Computed values

r²SCAN predicts that Cd$_4$Hg$_2$STe$_5$ (space group P3m1) ((0001) plane strained biaxially by +2%) (remark: without LO-TO splitting) has a maximum zone-center phonon frequency (no LO-TO splitting) of 262 cm-1. MACE-MPA-0 (machine-learned potential) predicts that In$_2$Ga$_3$P$_2$As$_3$ (space group Imm2) (remark: without LO-TO splitting) has a maximum zone-center phonon frequency (no LO-TO splitting) of 332 cm-1. HSE predicts that SnGe$_7$ (space group P$\bar{4}$m2) (remark: without LO-TO splitting) has a maximum zone-center phonon frequency (no LO-TO splitting) of 289 cm-1. Experimentally, Ge0.875Sn0.125 (alloy, diamond cubic, biaxially strained, Fd-3m) has a highest zone-centre phonon of 291.1 cm⁻¹ (film, 300 K, Raman spectroscopy). HSE predicts that HfCoNiSi$_3$ (space group R3m) (remark: without LO-TO splitting) has a maximum zone-center phonon frequency (no LO-TO splitting) of 348 cm-1. GGA-PBEsol predicts that SrEuCu$_2$As$_2$ (space group P$\bar{3}$m1) (at the lattice parameters of SrCaCu$_2$As$_2$) (remark: without LO-TO splitting) has a maximum zone-center phonon frequency (no LO-TO splitting) of 226 cm-1. GGA-PBEsol gives SbTlF$_6$ (space group R$\bar{3}$) (remark: without LO-TO splitting) a maximum zone-center phonon frequency (no LO-TO splitting) of 598 cm-1. GGA-PBEsol gives AgHgAsO4 (space group I-4) (remark: without LO-TO splitting) a maximum zone-center phonon frequency (no LO-TO splitting) of 755 cm-1. optPBE-vdW gives HfTaNi4Si4 (space group Cmmm) (at 20 GPa) (remark: without LO-TO splitting) a maximum zone-center phonon frequency (no LO-TO splitting) of 604 cm-1. GFN1-xTB (tight binding) predicts that hexagonal diamond Sn ((0001) plane strained biaxially by -1%) (remark: without LO-TO splitting) has a maximum zone-center phonon frequency (no LO-TO splitting) of 227 cm-1. Experimentally, Sn (β-Sn, I41/amd) has a highest zone-centre phonon of 126.6 cm⁻¹ (Γ5 mode, zero-pressure value of fit to pressure data, Raman spectroscopy). r²SCAN predicts that Hf$_3$TiPd$_2$ (space group P4mm) (remark: without LO-TO splitting) has a maximum zone-center phonon frequency (no LO-TO splitting) of 257 cm-1. GGA-PBEsol predicts that WRh2 (space group Immm) (remark: without LO-TO splitting) has a maximum zone-center phonon frequency (no LO-TO splitting) of 227 cm-1. MACE-MPA-0 (machine-learned potential) gives Mn$_3$PdC (space group Pm$\bar{3}$m) (remark: not the ground state; without LO-TO splitting) a maximum zone-center phonon frequency (no LO-TO splitting) of 599 cm-1. GGA-PBEsol predicts that Ca$_4$Pt$_2$FeNiN$_2$ (space group I4/mmm) ((001) plane strained biaxially by -1.6%) (remark: without LO-TO splitting) has a maximum zone-center phonon frequency (no LO-TO splitting) of 851 cm-1. DFT-LDA predicts that ZnSbP (space group I2$_1$2$_1$2$_1$) (remark: without LO-TO splitting) has a maximum zone-center phonon frequency (no LO-TO splitting) of 352 cm-1. SevenNet-0 (machine-learned potential) predicts that Sr$_2$BaAl (space group P4mm) (remark: without LO-TO splitting) has a maximum zone-center phonon frequency (no LO-TO splitting) of 162 cm-1. GGA-PBEsol gives Ag2CrO2 (space group P-3m1) (remark: without LO-TO splitting) a maximum zone-center phonon frequency (no LO-TO splitting) of 558 cm-1. GGA-PBEsol predicts that CdGaAlSeS2Te (space group P1) (on the lattice of MgGaAlSeS2Te) (remark: without LO-TO splitting) has a maximum zone-center phonon frequency (no LO-TO splitting) of 433 cm-1. PBEsol+D3(BJ) gives F (space group Cmce) (3 GPa) (remark: without LO-TO splitting) a maximum zone-center phonon frequency (no LO-TO splitting) of 918 cm-1. HSE gives Rb$_2$CdF$_2$Cl$_2$ (space group I4/mmm) (6 GPa) (remark: without LO-TO splitting) a maximum zone-center phonon frequency (no LO-TO splitting) of 405 cm-1. HSE gives InAlSb$_2$ (space group R3m) ([11$\bar{2}$0] axis strained uniaxially by -0.8%) (remark: without LO-TO splitting) a maximum zone-center phonon frequency (no LO-TO splitting) of 323 cm-1. r²SCAN gives Ni3In (space group P63/mmc) (+4.5% biaxial strain in the (11-20) plane, other dimensions held) (remark: without LO-TO splitting) a maximum zone-center phonon frequency (no LO-TO splitting) of 230 cm-1. GGA-PBEsol gives K3NaN4F2 (space group Cm) (remark: without LO-TO splitting) a maximum zone-center phonon frequency (no LO-TO splitting) of 1900 cm-1. BEEF-vdW gives Zr$_2$P$_2$TeSe (space group Imm2) (remark: without LO-TO splitting) a maximum zone-center phonon frequency (no LO-TO splitting) of 291 cm-1. GGA-PBEsol gives MnCo$_2$Sn$_4$ (space group R$\bar{3}$m) (remark: without LO-TO splitting) a maximum zone-center phonon frequency (no LO-TO splitting) of 217 cm-1. r²SCAN+D3(BJ) gives Ar (space group Pm$\bar{3}$n) (3 GPa) (remark: without LO-TO splitting) a maximum zone-center phonon frequency (no LO-TO splitting) of 213 cm-1. GFN1-xTB (tight binding) gives In5P2As3 (space group I-4m2) (remark: without LO-TO splitting) a maximum zone-center phonon frequency (no LO-TO splitting) of 340 cm-1. GGA-PBEsol gives RuB$_2$ (space group Pmmn) ([001], [100] shear strain component = +0.75%) (remark: without LO-TO splitting) a maximum zone-center phonon frequency (no LO-TO splitting) of 836 cm-1. GGA-PBEsol predicts that B$_3$PAsSb (space group P3m1) ((0001) plane strained biaxially by -0.75%) (remark: without LO-TO splitting) has a maximum zone-center phonon frequency (no LO-TO splitting) of 781 cm-1. rigid-ion Morse (force field) predicts that ZrTiGe$_2$O$_8$ (space group Immm) (2.5 GPa) (remark: without LO-TO splitting) has a maximum zone-center phonon frequency (no LO-TO splitting) of 1021 cm-1. GGA-PBEsol predicts that Ag3SiF7 (space group Cm) (remark: without LO-TO splitting) has a maximum zone-center phonon frequency (no LO-TO splitting) of 696 cm-1. r²SCAN+D3(BJ) predicts that TaSnSSe3 (space group P3m1) (remark: without LO-TO splitting) has a maximum zone-center phonon frequency (no LO-TO splitting) of 340 cm-1. GGA-PBEsol predicts that InAl$_3$AsSb$_3$ (space group Cm) (2 GPa) (remark: without LO-TO splitting) has a maximum zone-center phonon frequency (no LO-TO splitting) of 362 cm-1.